{"compound": "CaPbZr₂O₆", "space_group": "#99", "method": "SevenNet-0 (machine-learned potential)", "volume [Å³ per atom]": 15.0}
{"compound": "Ti₆VC₂N₅", "space_group": "#160", "method": "DFT (PBEsol)", "volume [Å³ per atom]": 9.3}
{"compound": "FeGa₃ (iron trigallide)", "space_group": "#136", "method": "PET-MAD-S 1.6+D3(BJ) (machine-learned potential)", "volume [Å³ per atom]": 15.3, "experiment": "volume 16.07 Å³/atom (diffraction)"}
{"compound": "Y₄AlN₅", "space_group": "#12", "method": "MACE-MPA-0 (machine-learned potential)", "volume [Å³ per atom]": 13.6}